DFT results

| Formula | Symmetry | Functional | Result | lab value |
|---|---|---|---|---|
| epsilon-ferric oxide | - | r2SCAN+U | theoretical least direct gap 2.26 eV | Fe2O3 (Pna21): band gap = 2.1 eV (film, Tauc plot) |
| orthorhombic cesium monoantimonide (CsSb) | P2_12_12_1 | HSE06 | theoretical least direct gap 1.11 eV; theoretical band gap with spin-orbit coupling 1.06 eV | band gap = 0.8 eV |
| orthorhombic VNa2O3 | Cmc2_1 | HSE06 | theoretical least direct gap 2.94 eV | - |
| rhombohedral perovskite potassium niobate | - | HSE06 | theoretical least direct gap 4.62 eV | - |
| triclinic CaGe2O5 | P-1 | HSE06 | theoretical least direct gap 4.66 eV | - |
| tetragonal Si6Se | I-4m2 | HSE06 | theoretical least direct gap 0.78 eV; theoretical band gap with spin-orbit coupling 0.77 eV | - |
| orthorhombic Lu2GdH3O3 | Pnma | HSE06 | theoretical least direct gap 4.45 eV; theoretical band gap with spin-orbit coupling 3.87 eV | - |
| monoclinic Al2GaSb3 | Cc | HSE06 | theoretical least direct gap 1.58 eV; theoretical band gap with spin-orbit coupling 1.36 eV | - |